DFT results

Ga4Te3Se [P3m1, No. 156], +3% [0001] uniaxial strain | r2SCAN | hole mass (harmonic mean over directions) 0.336 m_e
Au [Im-3m] | EAM (force field) | volume 17.3 Å³ per atom [measured: Au (Fm-3m): volume = 16.96 Å³/atom (diffraction)]
LuGaAl2O6 [R3, No. 146] | r2SCAN | hole mass (harmonic mean over directions) 3.087 m_e
wurtzite CdTe [P6_3mc, No. 186] | r2SCAN0 | calculated band gap 2.62 eV [measured: CdTe (P63mc): band gap = 1.47 eV (film, UV-Vis absorption)]